Simulation summary

When spinel cadmium indate ((111) biaxial strain, ε = -1.2%) is calculated with r²SCAN, the volume is 13.7 Å³ per atom. As measured, unstrained CdIn2O4 (Fd-3m) has a volume of 13.75 Å³/atom (diffraction).